First-principles data

According to r2SCAN+rVV10, tantalum oxide triiodide (#193) has an E_f of -1.20 eV atom⁻¹. According to r²SCAN, Al1 Ge1 Si6 Ti4 (#2) has an E_f of -0.47 eV atom⁻¹. According to RPBE, a Ga1 In1 Pd1(111) slab (#216) (slab: large) has a DFT (RPBE) adsorption energy for C* of 4.11 eV, a RPBE-calculated adsorption energy E_ads for CH3 of 0.69 eV and a RPBE adsorption energy difference ΔE_C − ΔE_CH3 of 3.42 eV. According to BEEF-vdW, on RPBE's structures, a Co3 Ni1 Sn6 Te6(001) slab (#1) has a H adsorption energy (BEEF-vdW) of -0.21 eV, an O adsorption energy (BEEF-vdW) of 0.80 eV and a ΔE_H* − ΔE_O* from BEEF-vdW of -1.02 eV. At the HSE level, Bi7 I1 La8 O32 (#1) shows a calculated energy band gap of 1.00 eV. According to r2SCAN, harmonic, Bi1 Gd1 Ge26 Si26 (#160) has a lowest optical phonon frequency ω_opt(Γ) in r2SCAN (< 0 if imaginary) of 55 1/cm, an ω_max(Γ) (r2SCAN, no LO-TO splitting) of 422 1/cm, a r²SCAN minimum phonon frequency (negative if imaginary, otherwise set to 0) of 0 1/cm, a maximum phonon frequency (r2SCAN) of 422 1/cm, a mean vibrational frequency from the r²SCAN functional of 250 1/cm and a r2SCAN ratio of the top to the bottom of the first phonon gap (1 if gapless) of 1.25. According to r2SCAN+rVV10, Al1 N3 Si1 Sr1 (#9) has a magnetic moment per atom of 0.00 μB/atom. At the r²SCAN level, Ge1 O6 Sr2 Zr1 (#46) shows an average volume per atom of 13.1 A^3/atom. At the r2SCAN+rVV10 level, stibnite Sb2S3 (Pnma) shows an E_f of -0.32 eV atom⁻¹. Experiment gives it a formation enthalpy of -157.7 kJ/mol (298 K). At the r²SCAN level, a Ba5 O4(001) slab (#87) shows an E_surf of 0.26 J/m². According to r²SCAN, N2 Sn1 Sr1 (#129) has a calculated energy band gap of 1.00 eV. According to HSEsol, Li8Sn11RuBr32 (P1) has a calculated energy band gap of 2.74 eV. According to HSE, Al7 N8 Y1 (#8) has a calculated band gap in the presence of spin-orbit coupling of 4.54 eV. At the r2SCAN+rVV10 level, a neutral tellurium monovacancy in Ag1 Ba1 Lu1 Te3 (#63) (Te-rich growth conditions) shows a formation energy of 2.35 eV. According to r2SCAN+rVV10, As1 Ba3 O4 Rh1 Sc1 (#129) has a crystallographic density D_x of 6.25 g/cm3, an E_coh of 5.81 eV atom⁻¹ and an electronic density of states at the Fermi level N(E_F) of 0.182 per eV per atom. At the r²SCAN level, an In1 Pt3 Sn5(10-1) slab (#12) shows an E_surf of 0.68 J/m². At the r²SCAN level, scheelite-type lutetium orthoarsenate shows a G-modulus of 84 GPa and an elastic modulus (E) of 216 GPa. According to r2SCAN+rVV10, Cu1 K1 Rb1 Se4 V1 (#13) has a G-modulus of 15 GPa and an elastic modulus (E) of 36 GPa. At the r²SCAN level, Co16 Si7 Ta6 (#225) shows an average volume per atom of 11.9 A^3/atom. At the r²SCAN level, manganese disilicide (#64) shows a G-modulus of 111 GPa and an elastic modulus (E) of 266 GPa. At the r²SCAN level, Er1 O2 Rb1 (#166) shows an E_f of -3.01 eV atom⁻¹. According to r²SCAN, Al3 Au2 Ti4 (#139) has a bulk modulus B of 125 GPa. At the HSE06+D3 level, akimotoite (magnesium metasilicate) shows a calculated energy band gap of 8.51 eV. When MgSiO3 (enstatite, Pbca) is measured, the band gap is 8.8 eV (300 K, normal-incidence specular reflectance). According to r²SCAN, Hf1 N3 Ti2 (#194) has an E_f of -1.85 eV atom⁻¹. At the r²SCAN level, Sc8Hf2N9 (P-1) shows a magnetic moment per atom of 0.00 μB/atom. At the r²SCAN level, Al7 Nb1 O48 Ta16 (#8) (remark: the magnetic order is undecided) shows a magnetic moment per atom of 0.00 μB/atom. At the r²SCAN level, B3 Os2 (#194) shows a bulk modulus B of 345 GPa. In experiments on B3 Os2 (P63/mmc), the bulk modulus is 402 GPa (295 K, energy-dispersive XRD in a Paris-Edinburgh cell to 5.4 GPa). According to r²SCAN, a Heusler Ru2HfSn(331) slab has a workfunction of 4.16 eV. According to r²SCAN, As7 Ba3 La1 Ni8 Si1 (#99) has a crystallographic density D_x of 6.75 g/cm3, a decomposition energy (negative if stable) of 88 meV/atom, an E_coh of 4.34 eV atom⁻¹ and an electronic density of states at the Fermi level N(E_F) of 0.65 per eV per atom. According to HSE, Ge2 O6 Sn1 (#136) has a calculated min. direct gap of 3.16 eV and a calculated band gap in the presence of spin-orbit coupling of 3.16 eV. According to r²SCAN, Ru6 Ta1 V3 (#11) has a magnetic moment per atom of 0.00 μB/atom. At the r²SCAN level, a neutral manganese monovacancy in L21 Pd2MnAl shows a net moment change per monovacancy (ΔM_vac) of -4.02 Bohr magnetons.